Simulation summary

With r2SCAN meta-GGA, we obtain for Ga2InSb3 (#156) an a of 4.437 angstrom and a cell length c of 21.82 angstrom.
With r2SCAN meta-GGA, we obtain for the Ca(Sc) defect (site 2 of 4) in Sc4Sr3O9 (#146) (sublattice concentration 1/8) an a of 5.714 angstrom, a cell length c of 23.83 angstrom, a ⟨dNN⟩ (dopant site, 6-fold coordination) of 2.326 angstrom and a volumetric strain based on volume per atom of 2.498 %.
Calculations on the Re(Ge) defect in LiNbO3-type ZnGeO3 (sublattice concentration 1/8) with r2SCAN meta-GGA yield an a of 5.042 angstrom, a cell length c of 13.17 angstrom, a ⟨dNN⟩ (dopant site, 6-fold coordination) of 2.012 angstrom and a volumetric strain based on volume per atom of 1.957 %.
With r2SCAN meta-GGA, we obtain for Ni substituting for Cu (site 2 of 2) in Cu2ZnGeTe4 (I-4) (1 in 10) an a of 6.012 angstrom, a cell length c of 11.97 angstrom, a ⟨dNN⟩ (dopant site, 4-fold coordination) of 2.480 angstrom and a volumetric strain based on volume per atom of -0.532 %.
With r2SCAN meta-GGA, we obtain for VTiS3 (#11) an a of 6.025 angstrom, a lattice parameter b of 3.324 angstrom and a cell length c of 8.563 angstrom.
With r2SCAN meta-GGA, we obtain for CuYSi (#47) an a of 3.900 angstrom, a lattice parameter b of 4.062 angstrom and a cell length c of 7.055 angstrom.
With GGA-PBEsol, we obtain for the Ga(Ta) defect in TaTe4 (#15) (sublattice concentration 1/6) an a of 9.235 angstrom, a lattice parameter b of 9.192 angstrom, a cell length c of 6.886 angstrom, a ⟨dNN⟩ (dopant site, 8-fold coordination) of 2.956 angstrom and a volumetric strain based on volume per atom of 1.610 %.
With GGA-PBEsol, we obtain for the Mn(Ni) defect in Cu2Ni3Y (#191) (sublattice concentration 1/18) an a of 4.892 angstrom, a cell length c of 3.924 angstrom, a ⟨dNN⟩ (dopant site, 8-fold coordination) of 2.433 angstrom and a volumetric strain based on volume per atom of 0.704 %.
Calculations on the Sn(Sb) defect (site 4 of 4) in In7As3Sb4 (#160) (dopant: Sn, 25%) with r2SCAN meta-GGA yield an a of 4.468 angstrom, a cell length c of 78.38 angstrom, a ⟨dNN⟩ (dopant site, 4-fold coordination) of 2.844 angstrom and a volumetric strain based on volume per atom of -0.186 %.
Calculations on LaYb3S6 (P21/m) with r2SCAN meta-GGA yield an a of 10.97 angstrom, a lattice parameter b of 3.989 angstrom and a cell length c of 11.29 angstrom.
With r2SCAN meta-GGA, we obtain for Al3Cu2 (#164) an a of 4.095 angstrom and a cell length c of 5.008 angstrom. Experimentally, Al3Cu2 (P-3m1) has a = 4.106, c = 5.094 Å (powder).
Calculations on SnPb3SSe3 (#25) with r2SCAN meta-GGA yield an a of 4.291 angstrom, a lattice parameter b of 6.110 angstrom and a cell length c of 8.723 angstrom.
With r2SCAN meta-GGA, we obtain for TiAuAl (F-43m) an a of 6.068 angstrom, a density of 8.080 g cm⁻³, an average nearest-neighbour interatomic distance of 2.628 angstrom and a minimum interatomic distance of 2.628 angstrom.
Calculations on CoNi2Cu2 (P-3m1) with r2SCAN meta-GGA yield an a of 2.478 angstrom, a cell length c of 10.25 angstrom, a density of 9.246 g cm⁻³, an average nearest-neighbour interatomic distance of 2.465 angstrom and a minimum interatomic distance of 2.456 angstrom.
With r2SCAN meta-GGA, we obtain for Al3PtHf3Ge2 (#157) an a of 6.795 angstrom and a cell length c of 3.867 angstrom.
Calculations on Al3In2P3As2 (#44) with HSE06 hybrid DFT yield an a of 4.034 angstrom, a lattice parameter b of 4.054 angstrom, a cell length c of 28.62 angstrom, a density of 3.926 g cm⁻³, an average nearest-neighbour interatomic distance of 2.439 angstrom and a minimum interatomic distance of 2.394 angstrom.
With r2SCAN meta-GGA, we obtain for AlNaSi (#129) an a of 4.107 angstrom and a cell length c of 7.299 angstrom. Experiment gives it a = 4.125, c = 7.368 Å (tetragonal anti-PbFCl type, single crystal, single-crystal X-ray diffraction).
Calculations on the S(P) defect (site 1 of 2) in In6P2As3Sb (#1) (sublattice concentration 1/4) with r2SCAN meta-GGA yield an a of 4.368 angstrom, a lattice parameter b of 7.526 angstrom, a cell length c of 11.45 angstrom, a ⟨dNN⟩ (dopant site, 4-fold coordination) of 2.699 angstrom and a volumetric strain based on volume per atom of 1.414 %.
With r2SCAN meta-GGA, we obtain for Cd substituting for Co (site 1 of 2) in YCo3O6 (C2/m) (1 in 9) an a of 5.016 angstrom, a lattice parameter b of 8.497 angstrom, a cell length c of 5.515 angstrom, a ⟨dNN⟩ (dopant site, 6-fold coordination) of 2.185 angstrom and a volumetric strain based on volume per atom of 4.077 %.
Calculations on the Nb(Zr) defect (4-fold site) in AlNi4Zr5 (#83) (sublattice concentration 1/15) with r2SCAN meta-GGA yield an a of 7.145 angstrom, a cell length c of 3.299 angstrom, a ⟨dNN⟩ (dopant site, 4-fold coordination) of 2.737 angstrom and a volumetric strain based on volume per atom of -0.963 %.
With GGA-PBEsol, we obtain for Sn3GeSe4 (P2/c) an a of 7.174 angstrom, a lattice parameter b of 8.275 angstrom, a cell length c of 7.164 angstrom, a density of 6.168 g cm⁻³, an average nearest-neighbour interatomic distance of 2.875 angstrom and a conventional-cell β of 109.5 °.
With r2SCAN meta-GGA, we obtain for the Bi(Ag) defect in Ag3NO3Se (#161) (sublattice concentration 1/12) an a of 8.592 angstrom, a cell length c of 11.56 angstrom, a ⟨dNN⟩ (dopant site, 2-fold coordination) of 2.436 angstrom and a volumetric strain based on volume per atom of 2.914 %.
Calculations on SnAg5Au6 (#12) with r2SCAN meta-GGA yield an a of 5.060 angstrom, a lattice parameter b of 8.820 angstrom, a cell length c of 9.774 angstrom, a density of 14.25 g cm⁻³, an average nearest-neighbour interatomic distance of 2.897 angstrom and a conventional-cell β of 100.6 °.
With r2SCAN meta-GGA, we obtain for the Lu(La) defect in Rh2Ti2La (#139) (sublattice concentration 1/5) an a of 4.281 angstrom, a cell length c of 10.72 angstrom, a ⟨dNN⟩ (dopant site, 16-fold coordination) of 3.344 angstrom and a volumetric strain based on volume per atom of -1.410 %.